Formula, Symmetry, System, Functional, Remark, Result, experiment
Zn3SeTe2, #156, -, DFT (PBE), -, calculated band-gap energy 0.5 eV, -
Fe3CoNi, #42, -, MEAM (force field), -, softest optical mode frequency at q = 0 (negative if unstable) 67.30 cm⁻¹, -
ScAsSe2Te, -, "2D sheet, constrained to the ScSbSe2Te lattice", HSE06+D3(BJ), -, calculated lowest direct band-gap energy E_dir 0.593 eV, -
In3GaSe3S, #156, -, DFT-LDA, -, effective mass of electrons 0.08 m₀, -
Mo4N3, #139, -, PW91, -, DOS near EF (about ±0.2 eV) 0.889 states/eV per atom, -
Ga2SeS, -, "2D sheet, isotropic in-plane strain of -2%", PBE+D3(BJ), doubtful, CBM depth below vacuum 3.7 eV, -
Fe, #225, -0.8% biaxial strain parallel to (001), DFT (PBEsol), doubtful, V/N 10 Å³ per atom, unstrained Fe (Im-3m): volume = 11.84 Å³/atom (diffraction)
NaLi3H4, #47, -, HSE06@PBE, -, calculated band-gap energy 4.4 eV, -